PbSi3 in P3m1 was studied in PBE, where its average volume per atom equals 25 A^3/atom.

ScAlO3 in Cm was studied in PBE, where its average volume per atom equals 11 A^3/atom. As measured, ScAlO3 (Pnma) has a volume of 9.30 Å³/atom (diffraction).

Within PET-MAD-S 1.6+D3(BJ) (machine-learned potential), HfPI in P3m1 is found to have an average volume per atom of 27 A^3/atom.

ZrTiS4 in P-3m1 was studied in optB88-vdW, where its average volume per atom equals 21 A^3/atom.

Within PET-MAD-S 1.6 (machine-learned potential), LiZrAu2 in Fm-3m (at 2 GPa) is found to have an average volume per atom of 18 A^3/atom.

Zn2InSc3O8 in R-3m was studied in MACE-MPA-0 (machine-learned potential), where its average volume per atom equals 12 A^3/atom.

Within PET-MAD-S 1.6 (machine-learned potential), AlInGa6Sb8 in F-43m (at 1 gigapascals) is found to have an average volume per atom of 29 A^3/atom.

3C-SiC in F-43m was studied in RPBE, where its average volume per atom equals 11 A^3/atom. Experimentally, it has a volume of 10.35 Å³/atom (diffraction).

LuNaO2 in R-3m (at 1.5 gigapascals) was studied in vdW-DF, where its average volume per atom equals 17 A^3/atom.

TiMo2Co2Si3 in Cmcm was studied in PBEsol, where its average volume per atom equals 13 A^3/atom.

NbMo3N4 in C2/m was studied in PET-MAD-S 1.6 (machine-learned potential), where its average volume per atom equals 10 A^3/atom.

Within MACE-MPA-0 (machine-learned potential), HgZn3S4 in P3m1 ((10-10) in-plane biaxial strain of -2%) is found to have an average volume per atom of 21 A^3/atom.

W7Re in C2/m was studied in PBEsol, where its average volume per atom equals 16 A^3/atom.

CdPbSe2 in P4mm was studied in r²SCAN+rVV10, where its average volume per atom equals 28 A^3/atom.

Within PBE, Zr3Si3N8 in P-6 is found to have an average volume per atom of 14 A^3/atom.

InGaBi2 in R3m ((0001) in-plane biaxial strain of +0.8%) was studied in PET-MAD-S 1.6 (machine-learned potential), where its average volume per atom equals 36 A^3/atom.